Simulation summary

When NiPtF6 (R-3) (-0.75% biaxial strain in the (10-10) plane) is calculated with hybrid DFT (HSE06), the volume is 12.4 Å3/atom. Experimentally, unstrained NiPtF6 (R-3) has a volume of 12.00 Å³/atom (diffraction).